compound; space group; system; lab value; functional; remark; result
AlN₂Sc (110); #123; 10.7 Å film; -; PET-OMAD-S+D3(BJ) (machine-learned potential); -; surface energy 1.78 J/m2
alpha-Ga₄GeO₈; #12; Si_Ga (6-fold site), 1 in 8; -; MACE-MPA-0 (machine-learned potential); -; substitution energy -1.51 eV
PtPdSe2S2; P21/c; -; -; HSE06@PBE; -; computed smallest direct gap 1.566 eV
HfO₈Zr₃; #111; Hf_Zr (q = 0) (site 2 of 2), 24-atom cell; -; LDA; -; "computed widest gap near the Fermi level 4.054 eV; computed gap between filled and empty levels 4.054 eV"
lanthanum silver oxysulfide (LaAgOS); #129; -; volume = 18.74 Å³/atom (diffraction); MACE-MPA-0 (machine-learned potential); -; volume 18.8 Å³/atom
CNa₂SSr₂; #174; As_S (site 2 of 3), 1 in 6; -; PBE+D3(BJ); -; computed gap between filled and empty levels 0.000 eV
O₄SiSn; #7; -; -; LAK; doubtful: it includes the strain energy of another functional's geometry; formation energy -2.31 eV/atom
omega-zirconium (0001); #191; 5.2 Å film; Zr (α (hcp), P63/mmc): mean surface energy = 1.9 J/m²; AM05; doubtful: it includes the strain energy of another functional's geometry; surface energy 2.39 J/m2
HfZr2TiN4; I4/mmm; neutral Ti-on-Hf antisite, 32-atom cell, from the pure elements; -; PET-OMAD-S (machine-learned potential); -; formation energy 0.30 eV
In3Al2As5; R3m; neutral Al vacancy (site 2 of 2), 40-atom cell, from the pure elements; -; MACE-MPA-0+D3(BJ) (machine-learned potential); -; formation energy 2.59 eV
AsNb₃P₃Ta; #8; O_P (site 3 of 3), 1 in 9; -; r2SCAN; -; density of states within about 0.4 eV of the Fermi level 0.236 states/eV per atom
NiSn₂Zn (101̄0); #164; 7.2 Å film; -; LDA; doubtful: it includes the strain energy of another functional's geometry; surface energy 1.06 J/m2
AgCl₆InRb₂ double perovskite; -; -; -; PBEsol; -; volume 27.3 Å³/atom
CHf₂Si; #44; -; -; PBEsol; -; formation energy -0.37 eV/atom
RhCo; P-6m2; -; -; PBEsol; -; net magnetic moment 1.15 μB/atom
CoNiPt (100); #44; 6.6 Å film; -; PBE; -; "mean distance to the nearest neighbour 2.475 Å; distance between the film's outermost nuclei 5.213 Å; shortest distance between two atoms 2.424 Å"